Simulation summary

In experiments on ZrTe (P-6m2), the volume is 23.63 Å³/atom (diffraction). At the LDA level, WC-type ZrTe shows a volume of 23.0 A^3/atom.

According to rVV10, As4S3Te3 [C2/m] has a volume of 26.1 A^3/atom.

As measured, HgTe (F-43m) has a volume of 33.85 Å³/atom (diffraction). At the PBEsol level, HgTe [P3221] shows a volume of 29.8 A^3/atom.

At the PBEsol level, Lu1 O7 Sc1 Si2 [No. 5] (at 4 GPa) shows a volume of 11.7 A^3/atom.

At the LDA level, C1 Si3 [No. 156] shows a volume of 14.2 A^3/atom.

According to PBE, C1 Cr3 Ga2 [No. 213] has a volume of 11.6 A^3/atom.

At the MACE-MPA-0 (machine-learned potential) level, K2 Nb1 O6 Ta1 [No. 6] shows a volume of 13.4 A^3/atom.

Experiment gives unstrained Fe3PO7 (R3m) a volume of 11.54 Å³/atom (diffraction). According to PET-OMat-S (machine-learned potential), grattarolaite (Fe3PO7) [R3m] (-2.4% biaxial strain in the (0001) plane) (remark: not the ground state) has a volume of 11.8 A^3/atom.

At the PBEsol level, Nb2AlC MAX phase [P63/mmc] shows a volume of 14.3 A^3/atom.

When BP (F-43m) is measured, the volume is 11.77 Å³/atom (diffraction). According to PBE, cubic BP has a volume of 11.7 A^3/atom.

When O2 Si1 (P3121) is measured, the volume is 12.58 Å³/atom (diffraction). At the PBE+D3 level, O2 Si1 [No. 5] shows a volume of 14.4 A^3/atom.

Experimentally, MnPd3 (I4/mmm) has a volume of 14.83 Å³/atom (diffraction). At the SevenNet-0 (machine-learned potential) level, Cu3Au-type MnPd3 shows a volume of 15.2 A^3/atom.

As measured, unstrained BaPbO3 (Imma) has a volume of 15.44 Å³/atom (diffraction). According to PBEsol, orthorhombic perovskite BaPbO3 (+1.6% biaxial strain in the (001) plane) has a volume of 16.4 A^3/atom.

According to r2SCAN, monoclinic CoGe (+2.4% biaxial strain in the (001) plane) has a volume of 13.4 A^3/atom.

At the PBEsol level, Ca1 Fe1 H6 Mg1 [No. 216] (-0.75% biaxial strain in the (110) plane) shows a volume of 8.1 A^3/atom.

At the MACE-MPA-0 (machine-learned potential) level, Mn2SeTe [P-6m2] shows a volume of 21.8 A^3/atom.

According to PET-OMat-S (machine-learned potential), Be3 Hg1 S2 Se2 [No. 160] has a volume of 18.4 A^3/atom.

Experimentally, unstrained S1 Si1 Zr1 (P4/nmm) has a volume of 16.86 Å³/atom (diffraction). At the r2SCAN level, S1 Si1 Zr1 [No. 129] (+1.6% uniaxial strain along [100]) shows a volume of 17.2 A^3/atom.

At the vdW-DF-cx level, elpasolite Cs2NaYF6 [Fm-3m] shows a volume of 18.8 A^3/atom.

According to PET-OMat-S (machine-learned potential), ordered Zr0.5Ti0.5N [No. 5] has a volume of 11.0 A^3/atom.

At the PBE+U level, Li3Eu2NbC4 [C2/c] shows a volume of 14.9 A^3/atom.

At the PBE level, Ni6MgAlC2 [P4/mmm] (-1.5% biaxial strain in the (001) plane) shows a volume of 10.7 A^3/atom.

In experiments on YCu5 (P6/mmm), the volume is 14.76 Å³/atom (diffraction). According to PET-OMat-S (machine-learned potential), CaCu5-type YCu5 has a volume of 14.9 A^3/atom.

Measurements on unstrained SrSi2 (I41/amd) find a volume of 22.63 Å³/atom (diffraction). At the PET-OMAD-S (machine-learned potential) level, beta-SrSi2 [I41/amd] (-0.75% biaxial strain in the (001) plane) shows a volume of 21.8 A^3/atom.

Experiment gives unstrained Co3 Ta1 (R-3m) a volume of 12.21 Å³/atom (diffraction). According to PET-OMAD-S (machine-learned potential), Co3 Ta1 [No. 166] (+1.2% biaxial strain in the (0001) plane) has a volume of 11.7 A^3/atom.

According to MACE-MPA-0 (machine-learned potential), B4 Os1 Ru1 [No. 25] (+2% biaxial strain in the (001) plane) has a volume of 9.2 A^3/atom.

According to PBEsol, Al1 N3 Sc1 Y1 [No. 8] (+3% uniaxial strain along [010]) has a volume of 11.4 A^3/atom.

According to PBEsol, Co1 Ge1 Pt1 Si1 [No. 31] has a volume of 13.8 A^3/atom.

According to Stillinger-Weber (force field), Cd1 Hg4 Se1 Te4 [No. 82] has a volume of 32.6 A^3/atom.

According to rev-vdW-DF2, Pb2 S1 Se3 Sn2 [No. 6] (at 2 GPa) has a volume of 26.1 A^3/atom.

At the PBE level, N3 Nb1 Ta1 Zr1 [No. 44] (+1% uniaxial strain along [100]) shows a volume of 11.3 A^3/atom.

At the LDA level, In2 Sn1 Te4 [No. 166] shows a volume of 29.9 A^3/atom.